DFT results

We ran r2SCAN+D4 on Ta2O3Cl4 (C2/m) and found that its computed least direct gap is 3.58 eV.
When TlF3 (I4/mcm) is calculated with DFT-r2SCAN, the volume is 18.7 Å³/atom. Experimentally, TlF3 (Pnma) has a volume of 12.25 Å³/atom (diffraction).
We ran r2SCAN+rVV10 on ThPtF6 (I4_1/a) and found that its density is 7.28 g/cm³, its energy above competing phases is 178 meV/atom and its cohesive energy is 5.29 eV/atom.
We ran DFT-r2SCAN on TaHfN2 (P6_3/mmc) and found that its density is 14.21 g/cm³, its cohesive energy is 7.33 eV/atom and its states at Fermi level is 0.298 per eV per atom.
When BaCeMo2O6 (P21) is calculated with a test of r2SCAN+U's magnetic order (no splitting calculated), the mean altermagnetic splitting in HSE06 is 0.000 eV.
When Pb6As2S9 (P-3) is calculated with DFT-r2SCAN, the volume is 27.4 Å³/atom.
We ran DFT-r2SCAN on ZrRbSbO5 (Pnma) and found that its density is 4.96 g/cm³, its energy above competing phases is 88 meV/atom and its cohesive energy is 5.30 eV/atom.
When FeCu2TlS3 (Pma2) is calculated with DFT-r2SCAN, the energy above competing phases is 47 meV/atom.